Calculated properties

Task: estimate the PET-OMat-S (machine-learned potential) result for Mg3Zn4Te7 in R3m.
Answer: bulk modulus 39 GPa

Q: What does BEEF-vdW give for MoVS₂Se₂ in P3m1 (under 2 GPa pressure)?
A: The net moment is 0.1 μB/atom.

Task: estimate the HISS result for Zr₂CuAs₄ in P-4m2 ((001) plane strained biaxially by -1.5%).
Answer: density of states within about 0.2 eV of the Fermi level 0.141 states/eV per atom, energy relative to the unstrained cell 5.927 meV/atom and mean in-plane stress, positive in tension -3.671 GPa

Q: What does rVV10 give for CaReBr₅Cl in P1 (remark: not the ground state)?
A: The volume is 30 Å³/atom.

Task: estimate the r2SCAN result for BaSrCa2I8 in Immm.
Answer: density 3.825 g/cm³, mean distance to the nearest neighbour 3.187 Å, lattice constant a 9.721 Å, lattice constant b 10.86 Å, lattice constant c 10.86 Å and mean distance from Sr to its 6 nearest neighbours 3.295 Å

Q: What does mBEEF give for MgZnSe₂ in P-4m2 ((001) plane strained biaxially by +2.25%)?
A: The calculated band gap is 2.5 eV.

Q: What does GW (G0W0 from HSE06) give for vacancy-ordered double perovskite Rb2SnCl6 in Fm-3m (+2% uniaxial strain along [001])?
A: The calculated band gap is 5.6 eV.
When unstrained Rb2SnCl6 (Fm-3m) is measured, the optical gap is 4.42 eV (powder, diffuse reflectance).

Task: estimate the PBEsol result for Pt₄InSn₇ in P-43m.
Answer: bulk modulus 108 GPa